Computed values

MnFeCo2 (Imm2), +2.4% biaxial strain in the (001) plane by PET-OMat-S (machine-learned potential) => volume per atom 12 A^3/atom
GeHgIr₄Mn₂ (R3̄m) by DFT (PBE) => volume per atom 15 A^3/atom
CMn₂ReSn (P4/mmm), (001) in-plane biaxial strain of +0.5% by DFT (PBEsol) => volume per atom 13 A^3/atom
H12CuSnN2O6 (P-1), +1.5% biaxial strain in the (100) plane by PET-OMat-S+D3(BJ) (machine-learned potential) => volume per atom 8 A^3/atom; vs measured: unstrained H12CuSnN2O6 (P-1): volume = 7.88 Å³/atom (diffraction)
M'-type yttrium tantalate, uniaxial strain ε = +1% along [010] by PET-OMAD-S (machine-learned potential) => volume per atom 12 A^3/atom; vs measured: unstrained YTaO4 (P2/c): volume = 12.22 Å³/atom (diffraction)
Al₂As₃In (I4̄m2) by PET-OMAD-S (machine-learned potential) => volume per atom 25 A^3/atom
alpha-MgPd3 (I4/mmm) by DFT (PBE) => volume per atom 16 A^3/atom
Be₂STe₃Zn₂ (Cm) by DFT (PBEsol) => volume per atom 23 A^3/atom